DFT results

Q: What does DFT-r2SCAN give for tetragonal NiCu2Zn (space group P4/mmm)?
A: The volume is 12 Å³/atom.
In the lab, NiCu2Zn (P4/mmm) shows a volume of 12.01 Å³/atom (diffraction).

Task: estimate the DFT-r2SCAN result for trigonal GaAlNP (space group P3m1).
Answer: bulk modulus 115 GPa

Q: What does GW (G0W0 from PBEsol) give for PbZnSSe (space group P3m1) (+3% uniaxial strain along [0001])?
A: The calculated smallest direct gap is 1.119 eV.

Q: What does TPSS give for face-centered cubic copper?
A: The density of states within about 0.2 eV of the Fermi level is 0.304 states/eV per atom and the mean Fermi velocity is 10.92 10⁵ m/s.